Calculated properties

GePb4STe4 (I4mm) by HSE06 hybrid DFT => theoretical VBM–CBM gap 0.69 eV
yttrium silver selenide (YAgSe2) (R-3m), on the lattice of ScAgSe2 by LAK => theoretical VBM–CBM gap 1.77 eV
Hf4S5Se5Ti (P3m1), +1% biaxial strain in the (0001) plane by optB88-vdW (remark: doubtful: the gap is so narrow that the bands may be crossed or inverted) => theoretical VBM–CBM gap 0.14 eV
ordered Cd0.75Hg0.25Te (Fmm2), +1.5% uniaxial strain along [110], other dimensions held by evGW0@r2SCAN => theoretical VBM–CBM gap 1.02 eV; vs experiment: Cd0.75Hg0.25Te (alloy, F-43m): optical gap = 1.03 eV (film, electrodeposited, annealed at 300 C, optical absorption)
RhPdAs (P-62m), +2% uniaxial strain along [0001] by DFT (PBEsol) => theoretical VBM–CBM gap 0.00 eV
cadmium niobium oxide (CdNb2O6) (C2/m), -1.2% biaxial strain in the (001) plane by HSE06 hybrid DFT => theoretical VBM–CBM gap 4.84 eV
C12H8AgN5S3 (C2) by r2SCAN meta-GGA => theoretical VBM–CBM gap 0.00 eV
zirconium molybdenum tin sulfide (ZrMoSn2S8) (C2/m), -2.4% uniaxial strain along [100] by DFT (PBEsol) => theoretical VBM–CBM gap 0.00 eV
scandium titanium oxide (ScTiO3) (Pmn21) by r2SCANh => theoretical VBM–CBM gap 0.76 eV
AgCuZnGeTe4 (I-4), -1% biaxial strain in the (001) plane by DFT (PBEsol) => theoretical VBM–CBM gap 0.00 eV
C4H6O2Te2 (P-1) by r2SCAN0 => theoretical VBM–CBM gap 2.63 eV
Hf5Zn2Al (I4/mmm), on the lattice of Ti5Zn2Al by r2SCAN+SOC => theoretical VBM–CBM gap 0.00 eV
Hf-Au-Cd compound HfAu4Cd (C2/m) by vdW-DF-cx => theoretical VBM–CBM gap 0.00 eV
Ne (Im-3m) by HSE06+D3 => theoretical VBM–CBM gap 14.69 eV; vs experiment: Ne (Fm-3m): optical gap = 17.36 eV (n=1 exciton in VUV absorption)
Ti2V3Mo (R-3m) by TM => theoretical VBM–CBM gap 0.00 eV
Zr-Pt-Ni-Pd compound ZrPtNi3Pd (Cc) by HSE06 hybrid DFT => theoretical VBM–CBM gap 0.00 eV
Ga3SSe2 (P3m1), +1.5% biaxial strain in the (0001) plane, other dimensions held by rev-vdW-DF2 => theoretical VBM–CBM gap 0.47 eV
chalcopyrite MgP2Si, -1.5% uniaxial strain along [110] by QSGW => theoretical VBM–CBM gap 2.32 eV; vs experiment: unstrained MgP2Si (chalcopyrite, I-42d): band gap = 2.34 eV (UV-vis-NIR transmittance)
Cd2Mg2S3Se (Cmm2) by HSE06 hybrid DFT => theoretical VBM–CBM gap 2.87 eV
barium lanthanum ruthenium oxide (Ba2LaRuO6) (R-3), +0.8% uniaxial strain along [1-100] by DFT (PBEsol) (remark: doubtful: the gap is so narrow that the bands may be crossed or inverted) => theoretical VBM–CBM gap 0.13 eV
hafnium palladium silicide (HfPd9Si2) (P4/mmm) by BEEF-vdW => theoretical VBM–CBM gap 0.00 eV
β-NbPt3, -3.6% biaxial strain in the (010) plane by AM05 => theoretical VBM–CBM gap 0.00 eV
nickel germanide (Ni7Ge) (P-6m2), +2.4% biaxial strain in the (0001) plane by HSE06 hybrid DFT (remark: doubtful: the cell isn't fully relaxed) => theoretical VBM–CBM gap 0.00 eV
FeZn6 (Fm-3m), +3% biaxial strain in the (111) plane by DFT (PBEsol) => theoretical VBM–CBM gap 0.00 eV